First-principles data

Compound; Space group; System; Theory; Remark; Result; measured
c-boron phosphide; -; -; mBJ; -; theoretical VBM–CBM gap 2.09 eV; band gap = 2.0 eV (300 K)
orthorhombic Al3P2As; No. 44; [001] axis strained uniaxially by +2%; GFN1-xTB (tight binding); -; "strain energy per atom 1.732 meV per atom; uniaxial normal stress (compression negative) 1.324 GPa"; -
PbGe; F-43m; -; r2SCAN meta-GGA; -; volume per atom 31.9 A^3/atom; -
Ge2SiN4; I-42d; -; DFT (PBE); -; volume per atom 11.0 A^3/atom; -
monoclinic Pt3PdGeSi3; No. 6; -; MACE-MPA-0 (machine-learned potential); -; formation energy per atom -0.61 eV/atom; -
CdZnSeO; I212121; -; DFT (PBE); -; "volumetric mass density 5.813 g cm⁻³; average nearest-neighbour interatomic distance 2.201 angstrom; lattice parameter a 5.254 angstrom; b lattice parameter 5.474 angstrom; c-axis lattice parameter 10.84 angstrom; ⟨d⟩ from the O site to its 4 NNs 2.139 angstrom"; -
monoclinic AgAsO2; No. 5; [001] axis strained uniaxially by +1%; DFT (PBEsol); -; "lattice parameter a 9.264 angstrom; b lattice parameter 4.440 angstrom; c-axis lattice parameter 6.763 angstrom; volumetric mass density 5.477 g cm⁻³; average nearest-neighbour interatomic distance 1.898 angstrom; minimum distance from Ag to its nearest neighbors 2.292 angstrom"; -
orthorhombic SnSeO4; No. 62; -; DFT (PBEsol); -; bulk elastic modulus 22 GPa; -
rhombohedral Sm2YCdZn4; No. 166; uniaxially strained by -3% along [0001], zero transverse strain; DFT-LDA; -; "D(E) averaged from about 0.2 eV below to about 0.2 eV above EF 2.357 states/eV per atom; spin polarization ratio near the Fermi energy 76.86 %; maximum site-projected spin moment 5.442 μ_B; strain energy per atom 7.437 meV per atom; uniaxial normal stress (compression negative) -4.176 GPa"; -
trigonal HfTa2N3; No. 164; -; DFT (PBEsol); -; formation energy per atom -1.34 eV/atom; -
SnSi5C6; P3m1; -; PBE+D3; -; volume per atom 11.3 A^3/atom; -
trigonal Ga5BAs6; No. 156; -; HSEsol; -; theoretical direct band gap 0.494 eV; -
trigonal Al6AsSb5; No. 156; -; DFT-LDA; -; theoretical VBM–CBM gap 0.40 eV; -
hexagonal LiBaAs; No. 187; +1.2% isotropic strain within the (0001) plane; DFT (PBEsol); -; theoretical VBM–CBM gap 0.51 eV; -
monoclinic PdNi3Ge2Si2; No. 6; 5 GPa; DFT (PBE); -; volume per atom 13.4 A^3/atom; -
aluminum nitride; -; uniaxially strained by +2.4% along [11-20], zero transverse strain; GW (G₀W₀@LDA); -; theoretical VBM–CBM gap 5.53 eV; unstrained AlN (wurtzite, P63mc): band gap = 6.2 eV (298 K)
orthorhombic KCu2NbSe4; No. 40; 2 GPa; PW91; doubtful; harmonic average of the effective mass of holes over crystal directions 0.973 m_0; -
monoclinic Co5Ni3Al18; No. 8; -; DFT (PBE); -; "lattice parameter a 12.13 angstrom; b lattice parameter 4.058 angstrom; c-axis lattice parameter 15.28 angstrom; conventional unit-cell parameter β 105.9 degrees"; -
monoclinic W5Mo2; No. 12; -2.4% biaxial strain parallel to (010), zero out-of-plane strain; MACE-MPA-0 (machine-learned potential); -; "strain energy per atom 51.22 meV per atom; average in-plane normal stress (+ tensile, − compressive) -23.29 GPa"; -
orthorhombic TaNbN2; No. 25; -1% isotropic strain within the (010) plane; DFT (PBE); -; "lattice parameter a 2.862 angstrom; b lattice parameter 2.974 angstrom; c-axis lattice parameter 5.069 angstrom; volumetric mass density 11.62 g cm⁻³; average nearest-neighbour interatomic distance 2.214 angstrom; minimum distance from Nb to its nearest neighbors 2.233 angstrom"; -
trigonal Ag2NiO2F; No. 164; -; r2SCAN meta-GGA; -; maximum site-projected spin moment 1.200 μ_B; -
CoSi; Pmmn; -; PET-OMat-S (machine-learned potential); -; formation energy per atom -0.42 eV/atom; CoSi (P213): formation enthalpy = -100.4 kJ/mol (298 K)
monoclinic LuTa3O9; No. 11; -; DFT (PBEsol); -; electron effective mass 0.99 m_0; -
monoclinic RuCoNi; No. 11; +1.5% isotropic strain within the (100) plane; DFT (PBEsol); -; "D(E) averaged from about 0.2 eV below to about 0.2 eV above EF 1.443 states/eV per atom; spin polarization ratio near the Fermi energy -16.49 %; maximum site-projected spin moment 1.156 μ_B; strain energy per atom 7.505 meV per atom; average in-plane normal stress (+ tensile, − compressive) 6.917 GPa"; -